First-principles data

fluorite-type PtSn2 (space group Fm-3m), +3% [111] uniaxial strain
functional: MACE-MPA-0 (machine-learned potential)
E(ε) − E(0): 3.676 meV atom⁻¹
uniaxial tensile stress (negative in compression): 1.739 GPa

ScGaN2 (space group Cm)
functional: DFT-PBEsol
Debye temperature from elastic constants: 519.4 K

Ag1 Mo3 (space group Pm-3m)
functional: TPSS
average volume per atom: 15.7 A^3/atom

ordered Ta0.5Nb0.5C (space group P4/mmm)
functional: DFT-PBEsol
density of states N(E) averaged over approximately E_F ± 0.2 eV: 0.332 states/eV per atom
mean Fermi velocity ⟨v_F⟩: 8.658 10⁵ m/s
modulus of rigidity (Hill average): 209.2 GPa
E_VRH: 519.0 GPa
C11: 593.5 GPa
C12: 252.3 GPa

Au1 Cu1 Pd2 (space group P3m1)
functional: DFT-PBEsol
ρ(300 K): 6.0 μΩ·cm

Al2 Se4 Zn1 (space group I-4)
functional: DFT (LDA)
average volume per atom: 22.7 A^3/atom
experimental value: volume = 23.58 Å³/atom (diffraction)

Ag1 Al3 Co1 Pt1 (space group P4mm), at the lattice parameters of CoPtNiAl3
functional: DFT-PBEsol
density of states N(E) averaged over approximately E_F ± 0.2 eV: 0.364 states/eV per atom
degree of spin polarisation around E_F: 1.47 %
largest on-site spin moment: 0.493 Bohr magnetons

C54 TiSi2 (space group Fddd), biaxial ε_∥ = -1%, (001) plane
functional: PW91
density of states N(E) averaged over approximately E_F ± 0.2 eV: 0.363 states/eV per atom